Calculated properties

Within HSE06+D3, Te2IBr (C2/m) is found to have an energy of formation of -0.13 eV per atom.
Within r2SCAN+D4, sulphur trioxide (P21/c) is found to have a volume of 13.0 Å³ per atom. In experiments on it, the volume is 13.78 Å³/atom (diffraction).